Within GW (G₀W₀@r²SCAN), tetragonal BaCN₂ (start: r²SCAN) is found to have a calculated E_gap of 4.66 eV.
Within DFT (r2SCAN), Pd2HgPb (Fm-3m) is found to have a calculated E_gap of 0.00 eV.
Experimentally, BiNbO4 (Pnna) has an optical gap of 3.08 eV (at an unstated temperature, by diffuse reflectance, on a polycrystal). orthorhombic BiNbO₄ was studied in hybrid DFT (HSE06), where its calculated E_gap equals 4.43 eV.
Experimentally, GaO(OH) (α, orthorhombic, Pnma) has an optical gap of 5.27 eV (direct allowed, sol-gel film on quartz annealed at 300 C, UV-VIS absorption). β-GaO(OH) was studied in DFT (r2SCAN), where its calculated E_gap equals 4.07 eV.
Within DFT (r2SCAN), Ca₂HgTe (Cmcm, No. 63) is found to have a calculated E_gap of 0.00 eV.
Within DFT (r2SCAN), Mg2Ir3Sn (P63/mmc) is found to have a calculated E_gap of 0.00 eV.
RbAu (Cmcm, No. 63) was studied in hybrid DFT (HSE06), where its calculated E_gap equals 0.27 eV.
LiAlMo2O8 (P2) was studied in DFT (r2SCAN), where its calculated E_gap equals 2.78 eV.
Within hybrid DFT (HSE06), Rb3PdH5 (P4/mbm) is found to have a calculated E_gap of 3.80 eV.
KPbF₃ (R3c, No. 161) was studied in hybrid DFT (HSE06), where its calculated E_gap equals 5.35 eV.
NbNBr2 (P21/m) was studied in hybrid DFT (HSE06), where its calculated E_gap equals 2.27 eV.
La₂Cl₃ (I4/mmm, No. 139) was studied in r²SCAN+rVV10, where its calculated E_gap equals 0.00 eV.
rhombohedral RbGeI₃ (R3m, No. 160) was studied in hybrid DFT (HSE06), where its calculated E_gap equals 1.00 eV.
Within hybrid DFT (HSE06), AcAgPo₂ (P2₁/c, No. 14) is found to have a calculated E_gap of 0.76 eV.
BiHgO2I (P4mm) was studied in hybrid DFT (HSE06), where its calculated E_gap equals 2.51 eV.
Within hybrid DFT (HSE06), α-BaZn₂P₂ is found to have a calculated E_gap of 1.00 eV.
HoOCl (P4/nmm) was studied in r²SCAN+D4 (remark: 4f levels left out), where its calculated E_gap equals 5.67 eV.
Within DFT (r2SCAN), BaSrMg2Rh (Pmmn) is found to have a calculated E_gap of 0.00 eV.
Within hybrid DFT (HSE06), CaIn₂As₂ (P6₃/mmc, No. 194) is found to have a calculated E_gap of 0.56 eV.
NaSrB5O9 (P1) was studied in r²SCAN+rVV10, where its calculated E_gap equals 4.12 eV.
Bi₂MgI₂ (P-3m1, No. 164) was studied in r²SCAN+rVV10, where its calculated E_gap equals 0.34 eV.
When PbO (Pbcm) is measured, the band gap is 2.7 eV (orthorhombic, indirect). β-PbO was studied in hybrid DFT (HSE06), where its calculated E_gap equals 2.96 eV.
Ba₂Si (Pnma, No. 62) was studied in hybrid DFT (HSE06), where its calculated E_gap equals 0.28 eV.
Within r²SCAN+rVV10, LiHgI (Cmcm, No. 63) is found to have a calculated E_gap of 0.00 eV.